Calculated properties

Measurements on unstrained Y2C (R-3m) find a volume of 22.71 Å³/atom (diffraction). When anti-CdCl2-type diyttrium carbide (+0.75% biaxial strain in the (10-10) plane) is calculated with BEEF-vdW, the volume is 23.2 Å³/atom.